Within r2SCAN, N4NbTi2V (Pmmm, no. 47) ((001) plane strained biaxially by -3%) is found to have a volume of 9 Å³/atom. Al2AsP (P-4m2, no. 115) was studied in GFN1-xTB (tight binding), where its volume equals 21 Å³/atom. CrKLaO4 (Cmmm, no. 65) (spins antiparallel between neighbouring (001) planes) was studied in PBE, where its volume equals 13 Å³/atom. Within PBEsol, rock salt scandium nitride (Fm-3m, no. 225) ((001) plane strained biaxially by +1.6%) is found to have a volume of 11 Å³/atom. In the lab, unstrained ScN (Fm-3m) shows a volume of 11.46 Å³/atom (diffraction). Within PBE, rutile-type iridium oxide is found to have a volume of 11 Å³/atom. When it is measured, the volume is 10.68 Å³/atom (diffraction). Li2TaNbO6 (R3) (+4.5% biaxial strain in the (0001) plane) was studied in PBE, where its volume equals 12 Å³/atom. Within LDA, Br4LiSb (P2/m, no. 10) (external pressure of 1 GPa) is found to have a volume of 26 Å³/atom. Within Stillinger-Weber (force field), Cd6S3SeTe2 (P3m1, no. 156) is found to have a volume of 28 Å³/atom. Within MACE-MPA-0 (machine-learned potential), cubic zirconium nitride is found to have a volume of 12 Å³/atom. In the lab, ZrN (Fm-3m) shows a volume of 11.99 Å³/atom (diffraction). Ga3In2Sb5 (R3m, no. 160) was studied in PBEsol, where its volume equals 31 Å³/atom. Ti3Nb2N5 (R-3m) (at 3 GPa) was studied in MACE-MPA-0 (machine-learned potential), where its volume equals 10 Å³/atom. Within PBEsol, GeO8Si2Sn (Pmmm, no. 47) is found to have a volume of 9 Å³/atom. Within PET-MAD-S 1.6 (machine-learned potential), RuNiGe2 (P21/m) (+2.4% biaxial strain in the (001) plane) is found to have a volume of 14 Å³/atom. Within PET-OMAD-S (machine-learned potential), CoGeNiSi (P2_1, no. 4) is found to have a volume of 12 Å³/atom. 2H-tungsten diselenide ((0001) plane strained biaxially by -1.5%) was studied in r2SCAN+rVV10, where its volume equals 20 Å³/atom. When unstrained WSe2 (P63/mmc) is measured, the volume is 20.26 Å³/atom (diffraction). Within r2SCAN+D3(BJ)-ATM, zinc blende tantalum carbide is found to have a volume of 14 Å³/atom. Measurements on TaC (Fm-3m) find a volume of 11.04 Å³/atom (diffraction). CoCuPt2 (I-4m2, no. 119) was studied in PBEsol, where its volume equals 13 Å³/atom. Hg (mercury) (P6/mmm, no. 191) was studied in PBE (remark: doubtful), where its volume equals 29 Å³/atom. In the lab, Hg (P21/c) shows a volume of 45.13 Å³/atom (diffraction). Within LDA, GaInN4Sc2 (C2, no. 5) is found to have a volume of 11 Å³/atom. Within PBE, SeTeZn2 (P3m1, no. 156) is found to have a volume of 27 Å³/atom. AlN2Sc (I4_1/amd, no. 141) was studied in PBE, where its volume equals 10 Å³/atom. α-bismuth was studied in vdW-DF-C09, where its volume equals 35 Å³/atom. In experiments on Bi (R-3m), the volume is 34.99 Å³/atom (4 K, diffraction). rock salt tin monoselenide ((001) plane strained biaxially by +2%) was studied in PBE, where its volume equals 29 Å³/atom. As measured, unstrained SnSe (Fm-3m) has a volume of 27.27 Å³/atom (diffraction). GeSi3 (Cm, no. 8) (uniaxially strained by +1% along [001]) was studied in Tersoff (force field), where its volume equals 23 Å³/atom.